Compound & Space group & Case & experiment & Theory & Remark & Result \\
\hline
Ru$_{2}$Cl$_{3}$Br$_{3}$ & Amm2, No. 38 & - & - & vdW-DF-C09 & - & lowest ω$_{opt}$(Γ) (< 0 if imaginary) 82.36 1/cm \\
In5NP3As & Cc & Cc order with 42% unlike pairs & - & GFN1-xTB (tight binding) & - & mean atomic volume 24.6 Å^3/atom \\
CsAlSeTe & Fmmm, No. 69 & - & - & PBE & - & enthalpy of formation -0.95 eV per atom \\
Ga$_{5}$P$_{2}$As$_{3}$ & I-4m2, No. 119 & +1% uniaxial strain along [100] & - & PET-OMAD-S+D3(BJ) (machine-learned potential) & - & mean atomic volume 21.1 Å^3/atom \\
Ba$_{3}$Ca & P6$_{3}$/mmc, No. 194 & - & - & PBE & - & mean atomic volume 57.9 Å^3/atom \\
CrB-type calcium monosilicide & Cmcm, No. 63 & - & volume = 24.22 Å³/atom (diffraction) & PBE & - & mean atomic volume 23.9 Å^3/atom \\
GeMo$_{3}$C$_{3}$Sn & P3m1, No. 156 & - & - & rev-vdW-DF2 & doubtful: it includes the strain energy of another functional's geometry & enthalpy of formation 0.35 eV per atom \\
HfTi$_{2}$VO$_{8}$ & Pm, No. 6 & +1.6% uniaxial strain along [100] & - & r2SCAN & - & mean atomic volume 10.9 Å^3/atom \\
HfTiN$_{2}$ & P4/mmm, No. 123 & - & - & LDA & - & electronic density of states near the Fermi level (within about 0.2 eV) 0.394 states/eV per atom; Fermi velocity averaged over the Fermi surface 7.612 10⁵ m/s \\
Co$_{2}$NiAg & P3m1, No. 156 & +1% uniaxial strain along [0001] & - & PET-OMat-S (machine-learned potential) & - & mean atomic volume 12.8 Å^3/atom \\
DyAl$_{2}$ (dysprosium dialuminide) & Fd-3m, No. 227 & - & - & PBEsol & doubtful & electronic density of states near the Fermi level (within about 0.2 eV) 2.218 states/eV per atom; DOS spin polarization near E$_{F}$ -69.92 % \\
Zr2AgC & P63/mmc & +1% biaxial strain in the (0001) plane & - & PBEsol & - & electronic density of states near the Fermi level (within about 0.2 eV) 0.876 states/eV per atom; strain energy per atom 2.877 meV atom⁻¹; ⟨σ$_{∥}$⟩ (tension positive) 2.469 GPa \\